Calculated properties

Q: What does r2SCAN+rVV10 give for (H3O)BF4 (R3)?
A: The total magnetic moment per atom is 0.0 μB per atom.

Task: estimate the r2SCAN, for the best-conducting or the mean polarisation result for CaMgIn6 (Fm-3m).
Answer: lowest plasmon energy (best-conducting or mean polarization) 11.53 eV

Q: What does r2SCAN+rVV10 give for Ag2FeGaTe4 (P-4m2) (remark: or more)?
A: The m_h* along the heaviest direction is 50 m_e.

Task: estimate the r2SCAN, of the electrons alone result for PbI2 (Pnma).
Answer: birefringence magnitude 0.148 and refractive index n 2.589
Experiment gives PbI2 (P-3m1) a refractive index of 2.7.

Q: What does r2SCAN+rVV10 give for Cs2PtGe (Cmcm)?
A: The transport spin polarisation P_t (negative for minority spin) is 0.0 %, the v_F (rms) is 2.55 10⁵ m/s, the ω_p,min over all directions is 0.81 eV, the resistivity–mean free path product is 73.0 10⁻¹⁶ Ω m², the resistivity × electron MFP, best axis is 36.4 10⁻¹⁶ Ω m² and the resistivity × electron MFP, worst axis is 146.9 10⁻¹⁶ Ω m².

Q: What does r2SCAN meta-GGA give for BaP (Fm-3m)?
A: The maximum on-site magnetic moment is 0.73 μ_B, the saturation magnetic polarisation J_s is 0.16 T, the absolute spin polarisation at the Fermi level is 96 % and the E(lowest non-FM order) − E(FM) is 7.5 meV per magnetic atom.

Q: What does r2SCAN meta-GGA give for Ba2BiNbO6 (R-3)?
A: The m_h* along the heaviest direction is 0.53 m_e, the energy separation to the next band at the valence band maximum is 1.95 eV, the minimum CB to CB+1 separation ΔE_min around the CBM is 0.28 eV and the minimum VB1–VB2 splitting over states near the VBM is 1.52 eV.

Q: What does r2SCAN meta-GGA give for CrB-type WB?
A: The volume per atom is 10 A^3/atom.
Experimentally, WB (I41/amd) has a volume of 10.27 Å³/atom (diffraction).